Computed values

At the PBEsol level, monoclinic ordered AlTa0.5Nb0.5O4 [Cm, no. 8] (under biaxial strain of +2.4% in the (001) plane) shows a cell length a of 12.45 angstrom, a lattice parameter b of 3.865 angstrom, a cell length c of 6.390 angstrom, a crystallographic density Dx of 5.181 g cm⁻³, a mean nearest-neighbour distance of 1.876 angstrom and a shortest Ta–neighbor distance in the first coordination shell of 1.811 angstrom.

At the PBE level, a sheet of LaOBiS2 shows a cell length a of 4.038 angstrom, a mean nearest-neighbour distance of 2.530 angstrom, a thickness excluding van der Waals radii of 11.24 angstrom, a shortest S–neighbor distance in the first coordination shell of 2.504 angstrom and a maximum distance from S to its first-shell neighbors of 2.882 angstrom.

According to LDA, rhombohedral SnZrPb2O6 [R3m, no. 160] (under biaxial strain of +0.8% in the (0001) plane) has a cell length a of 5.821 angstrom, a cell length c of 14.26 angstrom, a crystallographic density Dx of 8.578 g cm⁻³, a mean nearest-neighbour distance of 2.109 angstrom, a shortest Pb–neighbor distance in the first coordination shell of 2.426 angstrom and a maximum distance from Pb to its first-shell neighbors of 2.458 angstrom.

At the PBE level, monoclinic VTi3O8 [C2/m, no. 12] shows a cell length a of 9.260 angstrom, a lattice parameter b of 5.889 angstrom, a cell length c of 4.628 angstrom, a crystallographic density Dx of 4.244 g cm⁻³, a mean nearest-neighbour distance of 1.943 angstrom and a β (conventional cell) of 90.29 degrees.

According to rev-vdW-DF2, trigonal Pb3P2As4Cl4 [P3m1, no. 156] has a cell length a of 6.407 angstrom, a cell length c of 9.771 angstrom, a crystallographic density Dx of 5.379 g cm⁻³ and a mean nearest-neighbour distance of 2.408 angstrom.

According to LDA, BaCaTi2O6 [P4/mmm] (+1.2% biaxial strain in the (110) plane) has a cell length a of 3.888 angstrom, a cell length c of 7.833 angstrom, a crystallographic density Dx of 5.176 g cm⁻³, a mean nearest-neighbour distance of 2.089 angstrom, a shortest Ba–neighbor distance in the first coordination shell of 2.722 angstrom and a maximum distance from Ba to its first-shell neighbors of 2.839 angstrom.

According to PBE+U, monoclinic Pb3Fe2O8 [C2, no. 5] has a cell length a of 9.732 angstrom, a lattice parameter b of 5.982 angstrom, a cell length c of 7.184 angstrom and a β (conventional cell) of 98.10 degrees.

According to PBEsol, tetragonal GaIn2Lu [P4/mmm, no. 123] has a cell length a of 4.369 angstrom, a cell length c of 4.487 angstrom, a crystallographic density Dx of 9.194 g cm⁻³, a mean nearest-neighbour distance of 3.090 angstrom, a shortest In–neighbor distance in the first coordination shell of 3.090 angstrom and a maximum distance from In to its first-shell neighbors of 3.132 angstrom.

According to r²SCAN, orthorhombic Ga8Ca3 [Immm, no. 71] (under biaxial strain of -1% in the (001) plane) has a cell length a of 4.224 angstrom, a lattice parameter b of 4.252 angstrom, a cell length c of 25.58 angstrom, a crystallographic density Dx of 4.901 g cm⁻³, a mean nearest-neighbour distance of 2.678 angstrom and a shortest Ca–neighbor distance in the first coordination shell of 3.214 angstrom.

According to rVV10, trigonal Ge2SbGaTe5 [P3m1, no. 156] has a cell length a of 4.255 angstrom, a cell length c of 34.87 angstrom, a crystallographic density Dx of 5.921 g cm⁻³ and a mean nearest-neighbour distance of 2.935 angstrom.

At the PBEsol level, tetragonal TiPbCaSrO6 [I-4, no. 82] (under biaxial strain of -0.75% in the (001) plane) shows a cell length a of 5.548 angstrom, a cell length c of 8.209 angstrom, a crystallographic density Dx of 6.294 g cm⁻³, a mean nearest-neighbour distance of 2.075 angstrom, a shortest Ti–neighbor distance in the first coordination shell of 1.942 angstrom and a maximum distance from Ti to its first-shell neighbors of 1.956 angstrom.

According to PBEsol, rhombohedral Ag3AsSe3 [R3c, no. 161] (under biaxial strain of +1.5% in the (0001) plane) has a cell length a of 11.51 angstrom, a cell length c of 8.199 angstrom, a crystallographic density Dx of 6.734 g cm⁻³, a mean nearest-neighbour distance of 2.505 angstrom, a shortest As–neighbor distance in the first coordination shell of 2.460 angstrom and a maximum distance from As to its first-shell neighbors of 2.460 angstrom. Experimentally, unstrained Ag3AsSe3 (R3c) has a = 11.299, c = 8.759 Å (diffraction).